trigonal ordered Ge0.4Sn0.6S1.2Se0.8 (P3m1), at the lattice parameters of Ti2Sn3S6Se4 by vdW-DF2 (remark: doubtful: the gap is so narrow that the bands may be crossed or inverted) -> calculated min. direct gap 0.183 eV
Cu2MgGeTe4 (I-4) by B1WC (remark: doubtful) -> calculated min. direct gap 0.822 eV
trigonal Bi2PbO6 (P-31m) by DFT-PBEsol -> calculated min. direct gap 0.942 eV
monoclinic C4H10N4O2 (P21/c) by SCAN0 -> calculated min. direct gap 6.811 eV
hexagonal CaSe (P63/mmc) by B1WC -> calculated min. direct gap 3.459 eV [observed: CaSe (Fm-3m): smallest direct gap = 4.9 eV]
hexagonal diamond Si (P63/mmc), strained +1.5% in shear between [0001] and [1-100] by hybrid DFT (HSE06) -> calculated min. direct gap 1.672 eV, direction-averaged hole mass m_h (harmonic mean) 0.259 m_0, strain energy per atom 0.763 meV per atom, shear stress 0.810 GPa [observed: unstrained Si (Fd-3m): hole mass = 0.49 m_e (300 K); unstrained Si (phase not stated): smallest direct gap = 3.4 eV (4.2 K, at the Γ point)]
monoclinic C4H10N12O8 (C2/c), at 3 GPa by HSE06+D3(BJ) -> calculated min. direct gap 4.469 eV, direction-averaged hole mass m_h (harmonic mean) 1.866 m_0
high-pressure clinoenstatite (MgSiO3) (C2/c), strained +5.4% in shear between [001] and [010] by hybrid DFT (HSE06) -> calculated min. direct gap 6.776 eV, strain energy per atom 8.854 meV per atom, shear stress 5.177 GPa [observed: unstrained MgSiO3 (enstatite, Pbca): band gap = 8.8 eV (300 K, normal-incidence specular reflectance)]